First-principles data

Compound  Symmetry  Theory  Result  observed
CdI2-type SiS2  P-3m1  r²SCAN+rVV10  volume 18 Å³/atom  SiS2 (I-42d): volume 21.34 Å³/atom (diffraction)
Ba2LaS3 (barium lanthanum sulfide)  P-3m1, #164  MS-B86bl  density of states within about 0.2 eV of the Fermi level 0.336 states/eV per atom  -